At the LAK level, a sheet of SnSb2Te4 [R-3m] (1 layer) shows a computed smallest direct gap of 0.778 eV.

At the PBE+D3(BJ) level, a nanosheet of rhombohedral TiSSe [R3m, no. 160] (thickness of 2 layers) (remark: doubtful) shows an ionization energy of 6.22 eV.

Experimentally, bulk LaY (phase not stated) has a band gap of 0 eV (a metal, no gap). At the LDA level, hexagonal LaY (11-20) [P-6m2, no. 187] (film thickness 8.9 Å) shows a computed band gap of 0.00 eV.

At the r²SCAN level, HfNb17N18 [Imm2] shows a lattice constant a of 8.717 Å, a lattice constant b of 8.718 Å and a lattice constant c of 10.34 Å.

In the lab, In3AlP4 (alloy, P63mc) shows a band gap of 2.05 eV (nanostructure, 300 K, cathodoluminescence). According to GGA-PBEsol, trigonal In3AlP4 (11-20) [P3m1, no. 156] (film thickness 10.2 Å) has a computed smallest direct gap of 1.534 eV.

According to r2SCAN+D3(BJ), monoclinic HfZrS2Se2 [Pm, no. 6] has a lattice constant a of 6.027 Å, a lattice constant b of 3.710 Å and a lattice constant c of 6.412 Å.

In experiments on bulk GaAs0.4P0.6 (alloy, F-43m), the band gap is 2.1 eV (300 K). At the r²SCAN level, the (11-20) surface of Ga5P3As2 [R3m] (4.0 Å film) shows a computed band gap of 2.08 eV.

According to PET-MAD-S 1.6+D3(BJ) (machine-learned potential), a nanosheet of rhombohedral InGaSe2 [R3m, no. 160] (thickness of 2 layers) has a cleavage energy of 0.31 J/m2.

At the optB86b-vdW level, In at the Rh position (In_{Rh}) in tetragonal RhO2 [P4_2/mnm, no. 136] (1 of 8 replaced) shows a density of states within about 0.4 eV of the Fermi level of 0.581 states/eV per atom.

According to GGA-PBEsol, monoclinic Sc3Ga2Al3N8 [Pm, no. 6] has a computed band gap of 2.81 eV.

According to GGA-PBEsol, Sn at the Bi position (Sn_{Bi}) (site 2 of 2) in monoclinic Pb2Bi2Te5 [Cm, no. 8] (1 of 8 replaced) has a substitution energy of 0.09 eV.

At the GGA-PBE level, monoclinic ZrTiO4 (001) [P2/c, no. 13] (film thickness 5.2 Å) shows a surface energy of 0.93 J/m2.

According to PET-OMAD-S (machine-learned potential), tetragonal Cs2PbSnBr6 [P4/mmm, no. 123] has a formation energy of -1.36 eV/atom.

At the PET-OMat-S (machine-learned potential) level, InGaAl2Sb2As2 [Pm] shows a bulk modulus of 50 GPa.

At the r²SCAN level, rhombohedral TiSn3S4Te4 [R3m, no. 160] (remark: doubtful: it includes the strain energy of another functional's geometry) shows a formation energy of -0.46 eV/atom.

At the GGA-PBEsol level, a thin film exposing the (001) face of Ta3N5 (thickness: approx. 10 Å) shows a lattice constant a of 3.881 Å, a lattice constant b of 10.21 Å, a mean distance to the nearest neighbour of 1.950 Å and a height between the outermost atoms of 9.036 Å.

According to GGA-PBEsol, a neutral Al vacancy (site 4 of 7) in Al7P6As [Cm] (42-atom cell, from the pure elements) (remark: doubtful) has a formation energy of 4.84 eV.

At the WC level, a neutral Li interstitial in Y6InAlN8 [C2/m] (32-atom cell) shows a computed widest gap near the Fermi level of 0.673 eV and a computed gap between filled and empty levels of 0.000 eV.

Measurements on TaNi2 (I4/mmm) find a = 3.154, c = 7.905 Å (diffraction). At the GGA-PBE level, TaNi2 [I4/mmm] shows a lattice constant a of 3.176 Å, a lattice constant c of 7.891 Å, a density of 12.45 g/cm³, a mean distance to the nearest neighbour of 2.600 Å and a shortest distance between two atoms of 2.600 Å.

At the SevenNet-0 (machine-learned potential) level, a neutral O monovacancy (V_{O}) (next to 2 Ge and 1 Si) in orthorhombic SiGeO4 [Cmmm, no. 65] (relative to the pure elements, supercell of 24 atoms) shows a formation energy of 4.83 eV.

According to r2SCAN+D3(BJ), rhombohedral GaBP2 [R3m, no. 160] has a lattice constant a of 3.511 Å and a lattice constant c of 17.55 Å.

At the rSCAN level, YSc2Al2N5 [R3m] (remark: doubtful: it includes the strain energy of another functional's geometry) shows a formation energy of -1.74 eV/atom.

At the GGA-PBE level, rock-salt ScN (001) (film thickness 9.0 Å) shows a mean distance to the nearest neighbour of 2.194 Å, a distance between the film's outermost nuclei of 6.677 Å and a shortest distance between two atoms of 2.184 Å.

According to revPBE+D3(BJ), the (100) surface of Cu3In2AlO6 [C2/m] (21.1 Å film) has a computed smallest direct gap of 0.259 eV.

At the GGA-PBE level, rhombohedral Ga4AlP2As3 [R3m, no. 160] (remark: doubtful: it includes the strain energy of another functional's geometry) shows a formation energy of -0.38 eV/atom.

According to GGA-PBE, cubic InGa3N4 [P-43m, no. 215] has a highest zone-centre vibration of the computed cell of 631.4 cm⁻¹ and an energy of mixing from GaN and InN in the F-43m structure of 40.41 meV/atom.

According to optB88-vdW, orthorhombic ScGaAlN3 (010) [Imm2, no. 44] (film thickness 6.6 Å) has an electron affinity of 2.75 eV.

According to r2SCAN+D3(BJ), N substituting for S (site 5 of 6) in NbSnS3Se [Cm] (1 in 18) has a substitution energy of 1.34 eV.

At the HSE06 level, trigonal SrCdSnH2 (11-20) [P3m1, no. 156] (film thickness 9.5 Å) shows a computed band gap of 0.93 eV.

At the GGA-PBE level, zinc-blende HfC (110) [F-43m, no. 216] (film thickness 3.6 Å) shows a mean distance to the nearest neighbour of 2.072 Å, a distance between the film's outermost nuclei of 1.588 Å and a shortest distance between two atoms of 2.072 Å.

According to r²SCAN, neutral antisite Mo on the Nb sublattice (Mo_{Nb}) in trigonal NbWMo [P3m1, no. 156] (calculated in a cell of 27 atoms) has a density of states within about 0.4 eV of the Fermi level of 0.453 states/eV per atom.

When bulk CaO (rocksalt, Fm-3m) is measured, the band gap is 6.9 eV. At the HSE06@PBE level, the (110) surface of rock-salt CaO [Fm-3m] (8.6 Å film) shows a computed band gap of 3.43 eV.